DFT results

GFN1-xTB (tight binding) run on CoNi4Si10 (No. 139), -3% uniaxial strain parallel to [100] finished: V/N = 15.0 Å^3/atom
DFT-PBEsol run on CoPdGe2 (No. 4) finished: calculated density = 9.348 g/cc, average nearest-neighbor distance = 2.391 angstrom, unit-cell parameter a = 4.763 angstrom, cell parameter along the b axis = 4.735 angstrom, unit-cell parameter c = 4.893 angstrom, β (conventional cell) = 90.17 deg
PET-OMat-S (machine-learned potential) run on Sr2Cu2SiGe (No. 25) finished: G_Hill = 24.20 GPa, E_Hill = 62.52 GPa
DFT (r2SCAN) run on KCdI3 (No. 221) finished: V/N = 42.0 Å^3/atom
MACE-MPA-0 (machine-learned potential) run on CuO (No. 186), at 2.5 GPa finished: V/N = 11.3 Å^3/atom; vs experiment: CuO (C2/c) at ambient pressure: volume = 10.13 Å³/atom (diffraction)
PBE+U run on Cu2ScAlO4 (No. 12) finished: V/N = 11.8 Å^3/atom
DFT-PBE run on NiAs-type TiAs (P63/mmc), started as NiAs type finished: calculated density = 5.729 g/cc, average nearest-neighbor distance = 2.611 angstrom, unit-cell parameter a = 3.671 angstrom, unit-cell parameter c = 6.100 angstrom, shortest distance between titanium and a neighbouring atom = 2.611 angstrom; vs experiment: a = 3.645, c = 6.109 Å (β, anti-NiAs type, 298 K)
DFT (r2SCAN) run on WMoN2 (No. 164) finished: electronic density of states near the Fermi level (within about 0.2 eV) = 0.415 states/eV per atom, mean Fermi speed = 7.710 10⁵ m/s
AM05 run on C15 LaAl2 (remark: doubtful: it includes the strain energy of another functional's geometry) finished: ΔH_f = -0.50 eV/atom; vs experiment: formation enthalpy = -36 kcal/mol (298 K)
revPBE run on GeTe, sheet finished: hole eff. mass (directional harmonic avg.) = 0.141 mₑ
PET-OMat-S (machine-learned potential) run on GeSi6C (No. 6), (010) biaxial strain, ε_∥ = +3%, ε_⊥ = 0 finished: strain energy per atom = 22.75 meV/atom, mean in-plane stress σ_∥ (positive = tensile) = 6.364 GPa
rev-vdW-DF2 run on Ta2VC3 (Immm), +0.75% biaxial strain in the (100) plane finished: electronic density of states near the Fermi level (within about 0.2 eV) = 0.417 states/eV per atom
HSEsol run on Y3Sc2InN6 (No. 10), -1.5% uniaxial strain parallel to [100] finished: calculated smallest valence-to-conduction band gap at the same k-point = 1.423 eV
DFT (LDA) run on KTlTeCl6 (No. 131) finished: V/N = 25.9 Å^3/atom
DFT-PBEsol run on Ta2CrN3 (No. 189) finished: ΔH_f = -1.12 eV/atom
DFT (r2SCAN) run on B2 NiAl (No. 221), -1% uniaxial strain parallel to [111] finished: calculated energy band gap = 0.00 eV; vs experiment: unstrained NiAl (CsCl structure, Pm-3m): band gap = 0 eV (metallic, no gap)